Experimentally, Tm2SiO5 (P21/c) has a volume of 12.20 Å³/atom (diffraction).
Q: What does DFT (r2SCAN) give for X2-thulium oxyorthosilicate?
A: The atomic volume is 13 Å³ per atom.

Q: What does r2SCAN+rVV10 give for CsKZrO₃ (space group C2/m)?
A: The atomic volume is 17 Å³ per atom.